First-principles data

Compound; Space group; Case; observed; Theory; Remark; Result
full-Heusler FeCo2Ge; -; -; formation enthalpy = -46 kJ/mol (give or take 0.022, at 298 K, by direct synthesis calorimetry); DFT-LDA; -; formation energy from the elements -0.18 eV/atom
antimony tribromide; P-1; pressurized to 4 GPa; SbBr3 (P212121) at ambient pressure: volume = 34.39 Å³/atom (diffraction); SevenNet-l3i5+D3(BJ) (machine-learned potential); -; volume 28.4 A^3/atom
Ga2B2N3Sb; R3m; -; -; hybrid DFT (HSE06); -; formation energy from the elements 0.02 eV/atom
Be6S5O; P31m; +1.6% (0001) biaxial strain; -; r2SCAN+D3(BJ); -; volume 13.1 A^3/atom
RbKBaSrCl6; R3; -; -; DFT (PBEsol); -; static relative permittivity 5.9
CaBiS2Cl; C2/m; -; -; hybrid DFT (HSE06); -; "speed of sound (shear waves, polycrystal) 1.938 km/s; Debye temperature from elastic constants 213.5 K"
CdTlGaSe2Te2; C2; -; -; DFT (r2SCAN); -; calculated direct band gap 0.811 eV
ScNi4Pb; Cmmm; -; -; DFT (PBEsol); -; formation energy from the elements -0.15 eV/atom
CsMgBiBr6; P312; -; -; DFT (PBEsol); -; K0 13 GPa
CsSe; P-6m2; -; -; hybrid DFT (HSE06); -; calculated bandgap energy 1.75 eV
chromium phosphide; Cmcm; -; -; DFT (PBEsol); without LO-TO splitting; highest optical phonon frequency at Γ 512 1/cm
monoclinic gallium(III) sulfide; -; uniaxial [010] strain of -1.5%, laterally clamped; unstrained Ga2S3 (Cc): highest zone-centre phonon = 411 cm⁻¹ (powder, infrared spectroscopy); hybrid DFT (HSE06); without LO-TO splitting; highest optical phonon frequency at Γ 412 1/cm
TiCoAgCu; P4mm; -; -; PET-OMat-S (machine-learned potential); -; K0 126 GPa
Ti3IrCuIn3; P-6; -; -; DFT (PBEsol); -; lowest optical-branch frequency at the BZ center (negative for an imaginary mode) 82.45 1/cm
BiSb3Se2Te4; Pm; -; -; r2SCAN+rVV10; doubtful: the gap is so narrow that the bands may be inverted; electron effective mass 0.09 m_e
Li2MgCdAs2; P-4m2; -; -; DFT (r2SCAN); -; volume 20.0 A^3/atom
ZrTiAg2Si4; P4mm; -; -; r2SCAN+SOC; -; volume 16.1 A^3/atom
Ta2W4Mo; R-3m; -; -; hybrid DFT (HSE06); -; lowest optical-branch frequency at the BZ center (negative for an imaginary mode) 136.9 1/cm
TaRh2Ga; I4/mmm; -; -; HISS; -; density of states within about 0.2 eV of the Fermi energy 0.083 states/eV per atom
TaTi3Mo4; Pmm2; in the TaW3Mo4 lattice; -; DFT (r2SCAN); -; density of states within about 0.2 eV of the Fermi energy 1.123 states/eV per atom
TiTaNiAu; P4mm; -; -; r2SCAN-L; -; formation energy from the elements -0.30 eV/atom
NbCu2Zn3; P4/mmm; -; -; PET-OMat-S (machine-learned potential); -; lowest optical-branch frequency at the BZ center (negative for an imaginary mode) 99.39 1/cm
K2MgH3F; Immm; (001) plane strained biaxially by +2%, remaining dimensions unchanged; -; DD-PBE0; -; calculated bandgap energy 6.30 eV
NaBeSb; P-6m2; -; -; HSEsol; -; calculated bandgap energy 0.42 eV
HfAuLi2; F-43m; -; -; hybrid DFT (HSE06); -; volume 16.7 A^3/atom
LiAgF2; P63/mmc; -; -; r2SCAN+D4; -; static relative permittivity 11.3
magnesium orthostannate; Pbam; in the Cd2SnO4 lattice; -; AM05; -; calculated direct band gap 2.162 eV
GaAl3N4; Amm2; +2% uniaxial strain along [100]; Al0.75Ga0.25N (alloy, wurtzite, P63mc): band gap = 5.25 eV (film, 300 K, deep-UV photoluminescence); GW (G0W0@HSE06); -; calculated bandgap energy 4.90 eV
TiPtS4; P-3m1; -; -; optB88-vdW; -; lowest optical-branch frequency at the BZ center (negative for an imaginary mode) 36.14 1/cm
BaPtInSn2; Imm2; -0.8% (001) biaxial strain; -; SG4; -; volume 26.0 A^3/atom
inverse Heusler Fe2CoSi; -; -; -; DFT-LDA; -; "density of states within about 0.2 eV of the Fermi energy 0.460 states/eV per atom; average vF 3.698 10⁵ m/s; spin polarization near the Fermi level 33.67 %; max. atomic spin moment ms 2.737 μ_B"
CoNiZnGa; I-4m2; -; -; DFT-LDA; -; "density of states within about 0.2 eV of the Fermi energy 0.650 states/eV per atom; average vF 3.488 10⁵ m/s"